DFT results

DFT-HSE06 run on ordered Cd₀.₅Hg₀.₅Se [#123] finished: cell volume per atom = 23 Å³ per atom
optB88-vdW run on ordered Hf₁.₅Ti₀.₅Rh [#99] finished: cell volume per atom = 18 Å³ per atom
N12 run on AgCuHgGeSe₄ [#82] finished: cell volume per atom = 25 Å³ per atom
DFT-r2SCAN run on In₇P₅Sb₂ [#160] finished: cell volume per atom = 28 Å³ per atom
PBEsol+D3(BJ) run on NaAuTe [#186] (remark: doubtful: it relaxed to a cell whose proportions differ from the given one's by over 8%) finished: cell volume per atom = 22 Å³ per atom; vs expt.: NaAuTe (P63/mmc): volume = 25.54 Å³/atom (diffraction)
DFT (LDA) run on LiVOsSi [#216] finished: cell volume per atom = 12 Å³ per atom
DFT-r2SCAN run on RbPN₂ [#227] finished: cell volume per atom = 13 Å³ per atom
DFT (LDA) run on Hf₂Co [#140] finished: cell volume per atom = 17 Å³ per atom
DFT-PBEsol run on TiMoRu₃Ir₃ [#99] finished: cell volume per atom = 14 Å³ per atom
DFT-HSE06 run on Ag₂Cu₂TiTe₄ [#121] finished: cell volume per atom = 27 Å³ per atom
LAK run on wurtzite InAs finished: cell volume per atom = 30 Å³ per atom; vs expt.: InAs (F-43m): volume = 27.79 Å³/atom (diffraction)
DFT-HSE06 run on ZrMoN [P4/nmm], at 8 GPa finished: cell volume per atom = 13 Å³ per atom
vdW-DF3-opt1 run on SrPtAl [#189] finished: cell volume per atom = 21 Å³ per atom
DFT-r2SCAN run on NiAuIn4 [P4/mmm] finished: cell volume per atom = 22 Å³ per atom
DFT-r2SCAN run on K2Na2OSe [P4mm], -0.8% biaxial strain in the (100) plane finished: cell volume per atom = 22 Å³ per atom
DFT-HSE06 run on BaMg₄La [#216] finished: cell volume per atom = 31 Å³ per atom
DFT-r2SCAN run on Zr2NiAl [Pmm2] finished: cell volume per atom = 18 Å³ per atom
HSEsol run on Fe₈Ga₂AlZn [#2] finished: cell volume per atom = 12 Å³ per atom
DFT-PBEsol run on Sc₃GaInN₅ [#44] finished: cell volume per atom = 11 Å³ per atom
DFT-r2SCAN run on Hf₂IrPtCu₂Al₂ [#115] finished: cell volume per atom = 15 Å³ per atom
EAM (force field) run on Co2NiAl [P4/mmm], at 12 GPa (remark: doubtful: it relaxed to a cell whose proportions differ from the given one's by over 8%) finished: cell volume per atom = 11 Å³ per atom
PET-OMat-S (machine-learned potential) run on stannite Cu₂ZnSnS₄ finished: cell volume per atom = 20 Å³ per atom; vs expt.: Cu2ZnSnS4 (I-4): volume = 20.02 Å³/atom (293 K, diffraction)
DFT-PBEsol run on Heusler YCu2In [Fm-3m] finished: cell volume per atom = 17 Å³ per atom; vs expt.: volume = 17.98 Å³/atom (diffraction)
DFT-r2SCAN run on CdHg₃ZnSe₅ [#160] finished: cell volume per atom = 28 Å³ per atom
DFT-PBEsol run on K2ThCu2S4 [C2/m], at 1.5 GPa finished: cell volume per atom = 22 Å³ per atom
PET-MAD-S 1.6 (machine-learned potential) run on Pd₅Sn [#12] finished: cell volume per atom = 16 Å³ per atom
MACE-MPA-0 (machine-learned potential) run on CeIrCoO₆ [#149] finished: cell volume per atom = 12 Å³ per atom
SevenNet-0 (machine-learned potential) run on BaMgIn₃ [#119], -1% biaxial strain in the (001) plane finished: cell volume per atom = 30 Å³ per atom
DFT-PBEsol run on Co₄ZrTaSi₄ [#65], +1.6% biaxial strain in the (001) plane finished: cell volume per atom = 13 Å³ per atom
SevenNet-l3i5 (machine-learned potential) run on CaAuP [#194] finished: cell volume per atom = 21 Å³ per atom; vs expt.: volume = 20.47 Å³/atom (diffraction)
MS0 run on Y₂ZnIn [#123], +1.2% uniaxial strain along [001] finished: cell volume per atom = 25 Å³ per atom
r2SCAN+D3(BJ) run on ScSn₂ [#63] finished: cell volume per atom = 23 Å³ per atom